Calculated properties

According to DFT (LDA), a Zr$_3$TiN$_2$(0 1 0) slab [Amm2] (15.4 Å film) has a DOS within ~0.2 eV of E$_F$ of 0.778 states/eV per atom. At the RPBE level, a TiPtSi$_2$(1 0 0) slab [Pmn2$_1$] (4.0 Å film) (remark: doubtful: it includes the strain energy of another functional's geometry) shows a surface energy γ of 1.0 J/m^2. According to GFN1-xTB (tight binding), Nb$_2$W$_2$S$_3$Se$_5$ [P3m1] has a DOS within ~0.4 eV of E$_F$ of 0.539 states/eV per atom. At the DFT-PBEsol level, the (11-20) surface of RuPt [P-6m2] (8.2 Å film) shows a DOS within ~0.2 eV of E$_F$ of 1.420 states/eV per atom. At the MACE-MPA-0 (machine-learned potential) level, the (010) surface of Sb4SeTe5 [Cm] (6.3 Å film) shows a surface energy γ of 0.3 J/m^2. At the DFT-PBEsol level, a rhombohedral LAO(11$\bar{2}$0) slab (5.4 Å film) shows an ionization potential (IP) of 5.9 eV. According to optB86b-vdW, a freestanding sheet of Sn$_2$S$_3$Se [Cm] (1 layer) (remark: doubtful) has a CBM depth below vacuum of 5.3 eV. According to PBEsol+D3(BJ), the (101) surface of Bi2O2Te [I4/mmm] (3.8 Å film) has a CBM depth below vacuum of 3.5 eV. According to HSE06@PBE, a neutral S interstitial in SrS2 [I4/mcm] (24-atom cell) has a calculated widest band gap in the vicinity of the Fermi level of 2.386 eV and a calculated highest occupied to lowest unoccupied eigenvalue gap of 2.386 eV. In experiments on SrS2 (C2/c), the band gap is 2.47 eV (nanostructure, diffuse reflectance). According to DFT-PBEsol, the (110) surface of Na2ClF [P4/mmm] (13.3 Å film) has a surface energy γ of 0.1 J/m^2. At the MACE-MPA-0 (machine-learned potential) level, ZrSn3O8 [I-42m] shows an enthalpy of formation of -2.1 eV per atom. According to DFT-PBEsol, a WMoSi$_4$(1 0 0) slab [C2/m] (3.9 Å film) (remark: doubtful: it includes the strain energy of another functional's geometry) has a surface energy γ of 2.6 J/m^2. According to rigid-ion Morse (force field), Zn$_4$SnGeSi$_2$O$_{12}$ [R3] has an incompressibility of 146 GPa. At the DFT-PBE level, K$_8$SeS$_3$ [Pm$\bar{3}$m] shows an enthalpy of formation of -1.1 eV per atom. According to DFT-PBEsol, a neutral H interstitial in ScAlCO [P63mc] (32-atom cell, from the pure elements) has a formation enthalpy of 0.9 eV. At the DFT (r2SCAN) level, the (100) surface of HfW [Cmmm] (10.0 Å film) shows a DOS within ~0.2 eV of E$_F$ of 1.263 states/eV per atom. At the DFT-PBEsol level, Si replacing Ga (Si$_{\mathrm{Ga}}$) in Li$_2$GaAlO$_4$ [C2/m] (1 in 4) shows a calculated widest band gap in the vicinity of the Fermi level of 4.492 eV and a calculated highest occupied to lowest unoccupied eigenvalue gap of 0.000 eV. At the PBE+D3(BJ) level, a freestanding sheet of Ge$_2$RhVTe$_6$ [R3] (1 layer) shows a magnetic moment per atom of 0.2 Bohr magnetons per atom. At the DFT (r2SCAN) level, As replacing P (As$_{\mathrm{P}}$) in BaIr$_2$P$_2$ [I4/mmm] (25% As) shows a DOS within ~0.4 eV of E$_F$ of 0.399 states/eV per atom. According to rSCAN, a neutral vacant Ba site (Va$_{\mathrm{Ba}}$) in cubic perovskite BaMoO$_3$ (40-atom cell) has a DOS within ~0.4 eV of E$_F$ of 0.372 states/eV per atom. According to HSE06@PBE, quartz-type germania has a calculated direct band gap of 5.102 eV. Experiment gives GeO2 (P3221) a band gap of 6.6 eV (hexagonal, quartz type). At the DFT-PBE level, a rutile hafnia(0 0 1) slab [P4$_2$/mnm] (8.1 Å film) shows an ionization potential (IP) of 5.2 eV. According to vdW-DF-cx, MoN (molybdenum mononitride) [P6$_3$/mmc] has a DOS within ~0.4 eV of E$_F$ of 0.416 states/eV per atom. At the DFT (LDA) level, a film, in (10$\bar{1}$0) orientation, of Hf (hafnium) (about 11 Å thick, with Sc for the outermost Hf) shows a DOS within ~0.2 eV of E$_F$ of 1.123 states/eV per atom. According to PBE+D3(BJ), a neutral vacant I site (Va$_{\mathrm{I}}$) (next to 3 Sn) in PbSnBr$_2$I$_2$ [R3m] (24-atom cell) (remark: doubtful: the moment doesn't fit the electron count, so bands are partly filled on this k-mesh) has a M$_{tot}$ per cell of 0.778 Bohr magnetons and a maximum spin magnetic moment on a single atom of 0.078 Bohr magnetons. According to rigid-ion Morse (force field), BaSr2Zr3O9 [P-3m1] has a θ$_D$ from the mean sound velocity of 579.3 K. According to PBE+D3(BJ), Se replacing S (Se$_{\mathrm{S}}$) in SbSI (antimony sulfoiodide) [Pnma] (1 in 8) has a substitutional energy of 0.2 eV. According to rSCAN, Zr3Al [P63/mmc] (remark: doubtful: it includes the strain energy of another functional's geometry) has an enthalpy of formation of -0.3 eV per atom. At the DFT (LDA) level, a substitutional vanadium atom in Mo (molybdenum) [Im$\bar{3}$m] (1 in 32) shows a DOS within ~0.4 eV of E$_F$ of 0.608 states/eV per atom. According to DFT-PBEsol, the (001) surface of B20 MnSi [P213] (6.8 Å film) (remark: doubtful: it includes the strain energy of another functional's geometry) has a surface energy γ of 2.4 J/m^2. According to hybrid DFT (HSE06), a ScAlN$_2$(10$\bar{1}$0) slab [R$\bar{3}$m] (5.3 Å film) has an ionization potential (IP) of 5.1 eV. According to DFT-PBEsol, anatase titanium dioxide [I4$_1$/amd] has a calculated direct band gap of 2.483 eV. In experiments on TiO2 (I41/amd), the smallest direct gap is 3.5 eV (anatase).